| compound | functional | remark | top optical phonon [cm-1] | lab value |
|---|---|---|---|---|
| C40 CrSi₂ | SevenNet-0 (machine-learned potential) | without LO-TO splitting | 357 | highest zone-centre phonon = 456 cm⁻¹ (the highest Raman-active mode, at 295 K, by Raman spectroscopy, on a single crystal) |